Compound	Symmetry	Case	Method	Remark	Result	experiment
HfTiSnSiO8	Pmmm	-	MACE-MPA-0 (machine-learned potential)	-	bulk modulus K 211 GPa	-
cubic lanthanum aluminate	-	+0.75% (001) biaxial strain	DFT-HSE06	-	calculated minimum direct band gap 4.934 eV	unstrained LaAlO3 (R-3c): band gap 5.6 eV (single crystal, optical measurement)
orthorhombic CoCuAl	Fmmm	-	WC	-	calculated band gap 0.00 eV	-
zinc-blende AlP	F-43m	+1.6% biaxial strain in the (110) plane, other dimensions held	PBE0	-	calculated minimum direct band gap 4.376 eV	unstrained AlP (zincblende, F-43m): smallest direct gap 3.62 eV (300 K, excitonic gap, photoluminescence)
Nb2WMo	P2/m	-	PET-OMat-S (machine-learned potential)	-	lowest Γ-point phonon frequency excluding acoustic modes (imaginary reported as negative) 139.2 cm-1	-
In4AlN2As3	R3m	-	PET-OMAD-S (machine-learned potential)	-	lowest Γ-point phonon frequency excluding acoustic modes (imaginary reported as negative) 26.82 cm-1	-
monoclinic ordered In0.5Al0.5Sb	Cm	-	MACE-MPA-0 (machine-learned potential)	-	volume 26.2 Å^3/atom	-
trigonal TaNb5CN5	P3m1	-	r2SCAN+rVV10	-	density of electronic states g(E) within roughly 0.4 eV on either side of the Fermi level 0.427 states/eV per atom	-
hexagonal ordered Ta0.2Nb0.8P	P-6m2	-	PET-OMat-S (machine-learned potential)	without LO-TO splitting	highest optical phonon frequency at Γ 400 cm-1	-
trigonal Si2CGe	P3m1	-	DFT-PBEsol	-	a-axis lattice constant 3.491 angstrom; unit-cell parameter c 5.947 angstrom; D_calc 3.726 g/cc; average nearest-neighbor distance 2.046 angstrom; shortest Ge–neighbor distance in the first coordination shell 2.108 angstrom; distance from Ge to its farthest first-shell neighbor 2.108 angstrom	-
TiCoMoAl	F-43m	-	PET-OMat-S (machine-learned potential)	-	volume 14.3 Å^3/atom	-
hexagonal ordered W0.5Mo0.5S2	P-6m2	-	r2SCAN+rVV10	-	calculated band gap 0.90 eV	W0.5Mo0.5S2 (alloy, P63/mmc): band gap 1.4 eV (photoluminescence at ambient conditions)
YScGaN3	P3m1	-	DFT-PBEsol	-	volume 11.6 Å^3/atom	-
rhombohedral ordered ScIn0.5Ga0.5Se3	R3	+2% (0001) biaxial strain	GLLB-SC	-	calculated band gap 0.91 eV	-
hexagonal NaCaP	P-62m	-	DFT-PBEsol	-	volume 22.2 Å^3/atom	-
trigonal InAuNiSn	P3m1	-	DFT-r2SCAN	-	volume 19.6 Å^3/atom	-
wurtzite MgSe	P63mc	-	vdW-DF-cx	-	VRH shear modulus G 14.20 GPa; VRH-averaged elastic modulus E 38.58 GPa; elastic constant C11 65.89 GPa; elastic constant C12 39.49 GPa; elastic constant C13 33.35 GPa	-
Sr2ZrRuO6	P4/mmm	-	PET-OMat-S (machine-learned potential)	-	volume 13.6 Å^3/atom	-
trigonal ordered Hf1.5Zr0.5NbN3	P3m1	under biaxial strain of +2.4% in the (0001) plane, other dimensions fixed	LAK	-	density of electronic states g(E) within roughly 0.4 eV on either side of the Fermi level 0.381 states/eV per atom	-
A-type lanthanum oxide	-	-1% (0001) biaxial strain	PBE+D3(BJ)	doubtful	hole effective mass (harmonic mean over directions) 1.633 mₑ	-
orthorhombic Mg14SiPb	Amm2	-	DFT-PBE	-	formation energy per atom 0.02 eV per atom	-
orthorhombic zinc germanium nitride	Pna21	-2% (001) biaxial strain	HSE06@PBE	-	calculated minimum direct band gap 3.097 eV	ZnGeN2 (Pna21): band gap 3.4 eV (vapor-liquid-solid grown, photoluminescence)
trigonal RuNi2Si6	P-3m1	-	DFT-PBE	-	density of electronic states g(E) within roughly 0.2 eV on either side of the Fermi level 0.254 states/eV per atom	-
YIn2GaN4	I4/mmm	on the lattice of YSc2GaN4	DFT-HSE06	-	calculated band gap 1.26 eV	-
monoclinic ordered Hf0.5Zr0.5O2	Pc	-1% (010) biaxial strain	DFT-PBEsol	-	volume 10.9 Å^3/atom	-
rhombohedral BaGeSi	R3m	-	PET-OMAD-S (machine-learned potential)	-	VRH shear modulus G 29.70 GPa; VRH-averaged elastic modulus E 73.24 GPa; elastic constant C11 79.15 GPa; elastic constant C12 24.62 GPa; elastic constant C13 23.73 GPa; elastic constant C33 113.5 GPa	-
InAl3N3As	P3m1	+2% biaxial strain in the (0001) plane	DFT-PBEsol	-	volume 14.6 Å^3/atom	-
Ga4PAs3	P3m1	at 3 GPa	PW91	-	calculated minimum direct band gap 0.651 eV	Ga4PAs3 (alloy, F-43m): band gap 1.72 eV (film, photoluminescence)
monoclinic Pb5Si2C3	Cm	-	DFT-PBEsol	-	formation energy per atom 0.83 eV per atom	-
Ag2MnGeO4	Pc	-	PBE+U	-	volume 14.9 Å^3/atom	-
WSSe	-	sheet, +1% uniaxial strain in its plane, at right angles to a shortest lattice vector	DFT-PBEsol	-	VBM depth below vacuum 5.39 eV	-
β-Sb2Te3	C2/m	-	PBE+D3(BJ)	-	formation energy per atom -0.08 eV per atom	Sb2Te3 (rhombohedral, R-3m): formation enthalpy -56.5 kJ/mol (298 K)